Compound; Symmetry; Case; Method; Remark; Result; measured
AgCu4Al3; P3m1; -; DFT-r2SCAN; -; "unit-cell edge length a 2.752 Å; unit-cell parameter c 16.79 Å; volumetric mass density 6.681 g/cm3; average nearest-neighbor distance ⟨d_NN⟩ 2.588 Å; minimum distance between any two atoms 2.499 Å"; -
Al1 La9 Sn2; No. 123; In incorporated on the Sn sublattice, 1 of 4 replaced; DFT-r2SCAN; -; "unit-cell edge length a 5.031 Å; unit-cell parameter c 15.11 Å; average distance from the impurity site to the 12 nearest atoms 3.585 Å; atomic volume change ΔΩ/Ω_0 0.267 %"; -
Ca1 Li1 Si2; No. 62; Mg incorporated on the Li sublattice, dopant: Mg, 12.5%; DFT-r2SCAN; -; "unit-cell edge length a 7.993 Å; lattice constant b 3.801 Å; unit-cell parameter c 10.66 Å; average distance from the impurity site to the 7 nearest atoms 2.816 Å; atomic volume change ΔΩ/Ω_0 0.642 %"; -
Mg5 Sc3; No. 139; -; DFT-r2SCAN; -; "unit-cell edge length a 5.057 Å; unit-cell parameter c 14.32 Å; volumetric mass density 2.325 g/cm3; average nearest-neighbor distance ⟨d_NN⟩ 3.084 Å; minimum distance between any two atoms 3.083 Å"; -
Cd1 Hg1 Te4 Zn2; No. 38; -; DFT-r2SCAN; -; "unit-cell edge length a 4.466 Å; lattice constant b 8.930 Å; unit-cell parameter c 12.77 Å"; -
Ru1 Y1 Zn2; No. 139; -; DFT-r2SCAN; -; "unit-cell edge length a 4.043 Å; unit-cell parameter c 8.189 Å"; -
NbTi2C3; P-3m1; -; DFT-r2SCAN; -; "unit-cell edge length a 3.103 Å; unit-cell parameter c 7.572 Å"; -
ordered Ta0.5Nb0.5C; No. 141; -; DFT-r2SCAN; -; "unit-cell edge length a 4.473 Å; unit-cell parameter c 8.944 Å; volumetric mass density 11.06 g/cm3; average nearest-neighbor distance ⟨d_NN⟩ 2.222 Å; minimum distance between any two atoms 2.217 Å"; -
Cu2InGaSe2Te2; C2; As substituting for Te, 12.5% As; DFT-r2SCAN; -; "unit-cell edge length a 8.335 Å; lattice constant b 11.76 Å; unit-cell parameter c 5.886 Å; average distance from the impurity site to the 4 nearest atoms 2.425 Å; atomic volume change ΔΩ/Ω_0 -1.584 %"; -
Na2CaPbCl6; R3; Se substituting for Cl (site 2 of 2), 1 in 18; DFT-HSE06; -; "unit-cell edge length a 7.154 Å; unit-cell parameter c 19.21 Å; average distance from the impurity site to the 4 nearest atoms 3.021 Å; atomic volume change ΔΩ/Ω_0 1.397 %"; -
Pt1 Si2 Zr2; No. 127; Ir incorporated on the Pt sublattice, 1 of 6 replaced; DFT-r2SCAN; -; "unit-cell edge length a 6.347 Å; unit-cell parameter c 4.167 Å; average distance from the impurity site to the 4 nearest atoms 2.453 Å; atomic volume change ΔΩ/Ω_0 -0.179 %"; -
CrIr3; Pm-3m; Co substituting for Ir, 1 in 24; DFT-PBEsol; -; "unit-cell edge length a 3.766 Å; average distance from the impurity site to the 12 nearest atoms 2.636 Å; atomic volume change ΔΩ/Ω_0 -0.837 %"; -
As2 In4 N1 P1; No. 25; -; DFT-r2SCAN; -; "unit-cell edge length a 4.080 Å; lattice constant b 8.240 Å; unit-cell parameter c 5.721 Å"; -
H6 Li4 Os1; No. 167; -; DFT-r2SCAN; -; "unit-cell edge length a 8.201 Å; unit-cell parameter c 10.08 Å"; -
purple plague (AuAl2); No. 225; Sn incorporated on the Au sublattice, 1 of 16 replaced; DFT-r2SCAN; -; "unit-cell edge length a 6.037 Å; average distance from the impurity site to the 8 nearest atoms 2.800 Å; atomic volume change ΔΩ/Ω_0 1.362 %"; -
Pb3ZnSTe3; Amm2; Cl substituting for S, 1 in 4; DFT-r2SCAN; -; "unit-cell edge length a 4.478 Å; lattice constant b 11.91 Å; unit-cell parameter c 9.825 Å; average distance from the impurity site to the 4 nearest atoms 3.000 Å; atomic volume change ΔΩ/Ω_0 0.563 %"; -
Al2 Y3; No. 127; -; DFT-r2SCAN; -; "unit-cell edge length a 7.941 Å; unit-cell parameter c 4.258 Å"; -
TaSe2; P-6m2; Pd substituting for Ta (site 1 of 3), 1 in 16; r2SCAN+D3(BJ); doubtful: the cells may differ in a second way, such as a distortion that only some of them made, so their differences needn't come from the stated change; "unit-cell edge length a 3.446 Å; unit-cell parameter c 25.78 Å; atomic volume change ΔΩ/Ω_0 0.273 %"; -
Al6 Co5 Ir1; No. 12; Cu incorporated on the Co sublattice (site 1 of 3), 1 of 15 replaced; DFT-PBEsol; -; "unit-cell edge length a 4.052 Å; lattice constant b 12.14 Å; unit-cell parameter c 5.732 Å; average distance from the impurity site to the 8 nearest atoms 2.508 Å; atomic volume change ΔΩ/Ω_0 0.791 %"; -
Al9 Mo1 Nb2; No. 12; -; DFT-r2SCAN; -; "unit-cell edge length a 9.283 Å; lattice constant b 3.873 Å; unit-cell parameter c 11.31 Å"; -
Ir2 Mo1 Ta1; No. 123; -; DFT-r2SCAN; -; "unit-cell edge length a 3.961 Å; unit-cell parameter c 3.893 Å"; -
Cu1 Ga4 Pt3 Y2; No. 21; -; DFT-PBEsol; -; "unit-cell edge length a 5.774 Å; lattice constant b 5.788 Å; unit-cell parameter c 10.63 Å"; -
InGa5P6; Pmm2; Al substituting for Ga (site 1 of 3), 3.33% Al; DFT-HSE06; -; "unit-cell edge length a 3.912 Å; lattice constant b 11.76 Å; unit-cell parameter c 5.535 Å; average distance from the impurity site to the 4 nearest atoms 2.372 Å; atomic volume change ΔΩ/Ω_0 0.019 %"; -
Cd1 Se2 Te3 Zn4; No. 8; -; DFT-r2SCAN; -; "unit-cell edge length a 22.08 Å; lattice constant b 4.263 Å; unit-cell parameter c 6.035 Å; β (conventional cell) 105.6 degrees"; -
Fe1 Mn3 Sc2; No. 194; -; DFT-r2SCAN; -; "unit-cell edge length a 4.848 Å; unit-cell parameter c 8.297 Å"; -
TiGeTe4; Cmc21; -; r2SCAN+D3(BJ); -; "unit-cell edge length a 3.903 Å; lattice constant b 15.96 Å; unit-cell parameter c 10.84 Å; volumetric mass density 6.209 g/cm3; average nearest-neighbor distance ⟨d_NN⟩ 2.691 Å; average layer-to-layer distance 7.978 Å"; -
SrY2F8; C2; -; DFT-HSE06; -; "unit-cell edge length a 13.13 Å; lattice constant b 4.219 Å; unit-cell parameter c 5.620 Å; volumetric mass density 4.823 g/cm3; average nearest-neighbor distance ⟨d_NN⟩ 2.253 Å; β (conventional cell) 112.6 degrees"; -
ditellurium bromide; No. 62; -; r2SCAN+D3(BJ); -; "unit-cell edge length a 15.32 Å; lattice constant b 4.022 Å; unit-cell parameter c 13.07 Å"; a = 14.921, b = 4.005, c = 12.843 Å (diffraction, on the paper's own axes)
C3 Nb4 V2; No. 157; -; DFT-r2SCAN; -; "unit-cell edge length a 5.293 Å; unit-cell parameter c 4.846 Å; volumetric mass density 7.196 g/cm3; average nearest-neighbor distance ⟨d_NN⟩ 2.105 Å; minimum distance between any two atoms 2.066 Å"; -
B2 Hf3 Ir5; No. 127; Pd incorporated on the Ir sublattice (12-fold site), dopant: Pd, 10%; DFT-r2SCAN; -; "unit-cell edge length a 9.198 Å; unit-cell parameter c 3.413 Å; average distance from the impurity site to the 2 nearest atoms 2.389 Å; atomic volume change ΔΩ/Ω_0 0.304 %"; -
fcc plutonium(II) hydride; -; -; DFT-PBEsol; not the ground state; unit-cell edge length a 5.246 Å; a = 5.36 Å (cubic, 300 K)
N1 Sb1 Zn1; No. 8; Cd incorporated on the Zn sublattice (site 2 of 2), 1 of 10 replaced; rVV10; -; "unit-cell edge length a 8.071 Å; lattice constant b 3.382 Å; unit-cell parameter c 11.01 Å; average distance from the impurity site to the 7 nearest atoms 2.976 Å; atomic volume change ΔΩ/Ω_0 2.369 %"; -